Simulation summary

monoclinic GdFe$_3$Al$_9$ [C2/m, #12]; r²SCAN; V/N: 15.1 Å3/atom
Cd2ZnS3 [Imm2], P on S's site; the study of a defect (r²SCAN, against HSE06's band edges, with one trapped carrier's self-interaction removed); defect formation energy for a midgap Fermi level, minimized over the allowed atomic chemical potentials: 0.97 eV
orthorhombic Ti$_2$Ge$_3$Si [Pmma, #51], copper at an interstitial site (Cu$_{i}$); r²SCAN; interstitial copper binding energy: -2.04 eV; excess volume of the cell with one added Cu atom over the pristine cell: 16.7 Å³; change in total magnetic moment of the cell on adding one Cu atom: 0.00 μB
cubic BaIrSi [P2$_1$3, #198]; r²SCAN; D$_{calc}$: 8.11 g/cc; decomposition energy ΔE$_d$ (compound minus competing phases): 90 meV/atom; atomisation energy per atom: 5.36 eV per atom; DOS(E$_F$): 0.70 per eV per atom
orthorhombic Sc$_5$Sn(001) [Cmmm, #65]; r²SCAN; surface formation energy: 1.16 J/m²
AcNi2Ge [R-3m]; r²SCAN; compression modulus: 96 GPa
BaMg(CO3)2 [R-3c]; r²SCAN+rVV10; D$_{calc}$: 3.90 g/cc; decomposition energy ΔE$_d$ (compound minus competing phases): 1 meV/atom; atomisation energy per atom: 6.03 eV per atom [expt.: BaMg(CO3)2 (norsethite): density = 3.84 g/cm³ (calculated from X-ray cell)]
orthorhombic BeGeN$_2$ [Pmc2$_1$, #26]; r²SCAN; D$_{calc}$: 4.96 g/cc; decomposition energy ΔE$_d$ (compound minus competing phases): -164 meV/atom; atomisation energy per atom: 5.08 eV per atom
tetragonal Be$_{15}$InSn$_{16}$P$_{32}$(100) [P$\bar{4}$, #81]; r²SCAN; surface formation energy: 0.99 J/m²
wolframite-type ScTaO4 [P2/c]; r²SCAN; static relative permittivity: 22.4
monoclinic Hf$_{15}$AgSi$_{16}$ [Cm, #8]; r²SCAN; V/N: 17.0 Å3/atom
6H-SrIrO$_3$(010) [C2/c, #15]; r²SCAN; workfunction: 3.87 eV [expt.: SrIrO3 (orthorhombic perovskite, Pnma): work function = 5.3 eV (film, XPS secondary electron cut-off)]
tetragonal tristrontium silicate [I4/mcm, #140]; r²SCAN+rVV10; compression modulus: 99 GPa
monoclinic Ta$_{18}$HgGe$_{11}$ [C2, #5]; r²SCAN; enthalpy of formation: -0.27 eV per atom
Hf2GaSb3 [P-4m2]; r²SCAN; elongation of the equilibrium crystal shape: 1; equilibrium crystal shape (ECS) flatness: 1.2; percentage of total facet area from the dominant form in the equilibrium morphology: 23.6 %; area-averaged γ of the equilibrium crystal shape (ECS): 1.02 J/m²; formation energy of a 5 nm nanoparticle: -0.333 eV per atom; Wulff shape sphericity Ψ: 0.95
sodalite-type Cd$_4$Al$_6$O$_{12}$Te; r²SCAN; enthalpy of formation: -2.55 eV per atom
tetragonal CuThSe [P4/nmm, #129]; r²SCAN (remark: the magnetic order is undecided); largest site-resolved magnetic moment: 0.16 μB; saturation magnetization: 0.08 T; absolute spin polarisation at the Fermi level: 32 %
monoclinic Cs$_3$CdTe$_3$ [C2/m, #12]; DD-RSH-CAM with spin-orbit coupling; calculated smallest vertical gap relative to the band gap E$_g$, both from DD-RSH-CAM: 0.01 eV
α-BaCu$_2$S$_2$; a search for surface states (r²SCAN+rVV10) (remark: may differ on a face or cut of like energy); calculated intrusion of empty surface bands into the bulk gap: 0.00 eV; calculated extent of occupied surface states into the band gap: 0.00 eV; calculated part of the energy gap E$_g$ taken up by surface states: 0.00 eV
rhombohedral SrRh [R$\bar{3}$m, #166]; r²SCAN; V/N: 33.1 Å3/atom
Ca2Ta2O7 [P21]; HSE; calculated VBM–CBM gap: 4.92 eV
TaGa3 [I4/mmm]; LDA; shear modulus: 95 GPa; modulus of elasticity in tension: 237 GPa
manganese aluminate spinel [Fd$\bar{3}$m, #227]; r²SCAN; D$_{calc}$: 4.17 g/cc; decomposition energy ΔE$_d$ (compound minus competing phases): -24 meV/atom; atomisation energy per atom: 6.04 eV per atom [expt.: density = 4.04 g/cm³ (spinel, X-ray density)]
YInSe3 [I41/amd]; HSE; enthalpy of formation: -1.35 eV per atom
MgSnAsP [I212121], Mn on Sn's site; r²SCAN+rVV10, against HSE06's band edges; donor level below the CBM: 1.41 eV; E$_A$ − E$_V$: 0.67 eV; energy separation between the deepest defect level and the nearest band edge: 0.67 eV
monoclinic Ba$_8$Bi$_4$O$_{17}$(11$\bar{1}$) [Cm, #8]; r²SCAN+rVV10 (remark: perhaps lowered by a distortion); surface formation energy: 0.85 J/m²
ScRhSb [F-43m], (111) surface; r²SCAN; surface formation energy: 1.27 J/m²
Ba2Cu5Si4 [C2/m], (001) surface; r²SCAN (remark: on (001), N next to Ba and Cu, H to Cu); r²SCAN co-adsorption energy of adjacent NH$_3$ fragments: -1.06 eV
monoclinic Hg$_3$TeS$_2$ [Cc, #9]; r²SCAN; V/N: 28.9 Å3/atom
Sc3MgIn [I4mm], (110) surface; r²SCAN+rVV10; workfunction: 3.85 eV
tetragonal Ca$_2$ZnN$_2$ [I4/mmm, #139]; r²SCAN; V/N: 15.9 Å3/atom [expt.: volume = 16.26 Å³/atom (diffraction)]
Nb2PtTe7 [C2/m]; r²SCAN+D4; D$_{calc}$: 7.59 g/cc; decomposition energy ΔE$_d$ (compound minus competing phases): 10 meV/atom; DOS(E$_F$): 0.19 per eV per atom